With r²SCAN, we obtain for Tl2Mg(CO3)2 in R-3m an electronic permittivity by r2SCAN of 3.75.
With Slack's formula on r2SCAN's elastic constants, we obtain for RbV2HTe2 in P4/mmm a lattice thermal conductivity at 300 K by Slack's formula of 7.0 W/(m K).
With HSE, we obtain for Rb2SmTiSe4 in R-3m (remark: 4f levels left out) a theoretical least direct gap of 2.36 eV.
Calculations on tetragonal AuCuK2Cl6 in I4/mmm, #139 with r2SCAN+rVV10 yield a volume of 24.9 Å³/atom.
With r2SCAN+rVV10, we obtain for AgSb2F12 in P-1 a volume of 13.7 Å³/atom. In the lab, AgSb2F12 (P-1) shows a volume of 14.65 Å³/atom (diffraction).
Calculations on monoclinic OH2Br2Cl2 in Cm, #8 with optB86b-vdW yield a density of 2.80 g/cm³ and an energy above competing phases of 48 meV/atom.
Calculations on Gd(OH)3·H2O in P21 with r2SCAN+rVV10 yield a volume of 8.1 Å³/atom.
Calculations on monoclinic CrCoSm2O6 in P2_1/m, #11 with r²SCAN yield an energy of formation of -2.88 eV/atom.
Calculations on orthorhombic Pd2CuNaO6 in Cmmm, #65 with r²SCAN yield a largest atomic moment of 0.19 μB, a magnetisation of 0.10 T, a size of the spin polarisation at Fermi level of 5 % and a lead of parallel spins over the best other order of 27 meV per magnetic atom.
With r²SCAN, we obtain for orthorhombic Ir3La2Si5 in Ibam, #72 a net moment of 0.00 μB/atom.
With RPBE against the same structure, we obtain for orthorhombic PbCsAsO4 in Pnma, #62 (compare: structure) an energy in RPBE above the lower structure in its try's report of 81 meV per atom.
With a test of r2SCAN+U+rVV10's magnetic order (no splitting calculated), we obtain for monoclinic VCrF5 in C2/c, #15 a mean altermagnetic splitting in HSE06 of 0.000 eV.
With a study of an altermagnet's splitting in HSE06 (with r2SCAN+U's k-mesh correction), we obtain for LiCoF4 in I41md a mean altermagnetic splitting in HSE06 of 0.062 eV.
Calculations on Li2FeBr4 in Cmmm with r2SCAN+U yield a largest atomic moment of 3.64 μB, a magnetisation of 0.00 T and a lead of parallel spins over the best other order of -2 meV per magnetic atom.
Calculations on monoclinic LuSb3F12 in Cm, #8 with r2SCAN+D3 yield a net moment of 0.00 μB/atom.
With r²SCAN, we obtain for tetragonal ZrN2 in I4/mcm, #140 a bulk modulus of 275 GPa.
Calculations on tetragonal ordered Rb0.5Na0.5InTe2 in I422, #97 with r2SCAN+rVV10 yield a density of 5.24 g/cm³, an energy above competing phases of 15 meV/atom and a cohesive energy of 2.96 eV/atom.
Calculations on monoclinic Fe4O8H3 in Pm, #6 with HSE yield a band gap by HSE06 of 0.82 eV.
Calculations on trigonal PbAg2Te2 in P-3m1, #164 with r2SCAN+rVV10 yield a net moment of 0.00 μB/atom.
With r²SCAN, we obtain for LiBaPO4 in P63 a volume of 14.1 Å³/atom.
With r2SCAN+U, we obtain for alpha-manganic oxide in Ia-3, #206 a density of 4.95 g/cm³, an energy above competing phases of 8 meV/atom and a states at Fermi level of 0.35 per eV per atom. When it is measured, the density is 5.1 g/cm³ (bixbyite).
Calculations on LaPtSb in P63/mmc with GGA-PBE yield an energy of formation of -1.17 eV/atom.
With r2SCAN+U, we obtain for orthorhombic potassium dititanate in Fdd2, #43 a net moment of 0.00 μB/atom.
With HSE, we obtain for trigonal AlK3Sb2O6 in P-3m1, #164 a theoretical least direct gap of 4.07 eV.
With r²SCAN, we obtain for monoclinic Ag5H2F12 in C2/m, #12 (remark: the magnetic order is undecided) a net moment of 0.05 μB/atom.
Calculations on Sm2Co9Ga8 in R-3m with r²SCAN (remark: 4f moments left out) yield a net moment of 0.00 μB/atom.
With HSE, we obtain for monoclinic CsIrP2O8 in C2/m, #12 a largest atomic moment of 0.83 μB, a magnetisation of 0.00 T and a lead of parallel spins over the best other order of -49 meV per magnetic atom.
Calculations on rock-salt CsH in Fm-3m with r²SCAN yield a density of 3.43 g/cm³, an energy above competing phases of -69 meV/atom and a cohesive energy of 1.77 eV/atom. When it is measured, the density is 3.42 g/cm³ (cubic, 298 K) and the cohesive energy is 82 kcal/mol.
Calculations on SrTa2Nb2O6 in P4/mmm with r²SCAN yield a net moment of 0.00 μB/atom.
With GGA-PBE, we obtain for VMnFe4Si2 in I41/amd a theoretical band gap of 0.00 eV.
Calculations on tetragonal calcium difluoride in P4_2/mnm, #136 (nonmagnetic calculation) with r²SCAN yield a density of 2.73 g/cm³ and a cohesive energy of 5.44 eV/atom. Measurements on CaF2 (Fm-3m) find a cohesive energy of 5.36 eV per atom (heats of formation). Measurements on CaF2 (cubic, Fm-3m) find a density of 3.18 g/cm³ (293 K).
With HSE, we obtain for rhombohedral PdCaF6 in R-3, #148 a volume of 15.8 Å³/atom. Measurements on it find a volume of 14.18 Å³/atom (diffraction).